Calculated properties

In experiments on Sn4SSe3 (alloy, Pnma), the band gap is 0.94 eV (300 K). With HSEsol, we obtain for Sn4SSe3 (space group Pm) a calculated band gap of 1.1 eV.

Measurements on unstrained Ag1 Te3 (phase not stated) find a band gap of 0 eV (a metal, no gap). With DFT (PBEsol), we obtain for Ag1 Te3 (space group R3m) (on the lattice of InTe3) a calculated band gap of 0.0 eV.

With DFT (PBEsol), we obtain for SrMgHfTiO6 (space group F-43m) (at 2 GPa) a calculated band gap of 1.7 eV.

With hybrid DFT (HSE06), we obtain for Bi1 Br2 F2 Na1 (space group P4mm) (+2% biaxial strain in the (001) plane, other dimensions held) a calculated band gap of 2.5 eV.

With r2SCAN+rVV10, we obtain for Al1 B3 N4 (space group P-6m2) a calculated band gap of 2.9 eV.

Calculations on TaMoCo6 (space group P-6m2) (-2.25% biaxial strain in the (0001) plane) with DFT (PBEsol) yield a calculated band gap of 0.0 eV.

Calculations on Al5 B1 N6 (space group R3) with HSE06@PBE yield a calculated band gap of 5.8 eV.

When LiGaO2 (Pna21) is measured, the band gap is 5.6 eV (powder, optical band gap). With HSE06@PBE, we obtain for LiGaO2 (space group P41212) a calculated band gap of 5.0 eV.

With DFT (PBEsol), we obtain for zinc chloride (ZnCl2) (space group R-3m) (on the lattice of NiCl2) a calculated band gap of 4.1 eV.

With RPBE, we obtain for B1 Ba2 Cl17 Zr6 (space group I4/m) a calculated band gap of 1.1 eV.

With hybrid DFT (HSE06), we obtain for ordered In0.25Ga0.75Te (space group P3m1) a calculated band gap of 0.9 eV.

In experiments on WMoS2Se2 (alloy, P63/mmc), the optical gap is 1.74 eV (nanostructure, UV-Vis absorbance). Calculations on WMoS2Se2 (space group P-6m2) (-4.5% biaxial strain in the (0001) plane) with PBE+D3(BJ) yield a calculated band gap of 0.8 eV.

Calculations on Co1 Ni1 Sn1 Zn1 (space group P4mm) with DFT (PBE) yield a calculated band gap of 0.0 eV.

With revPBE, we obtain for AgInPCl (space group P3m1) (+4.5% biaxial strain in the (10-10) plane) a calculated band gap of 0.5 eV.

With DFT (PBE), we obtain for Hf2Au (space group I4/mmm) (+4.5% biaxial strain in the (001) plane) a calculated band gap of 0.0 eV.

Calculations on ordered AlAs0.5P0.5 (space group P3m1) with HSEsol yield a calculated band gap of 2.4 eV.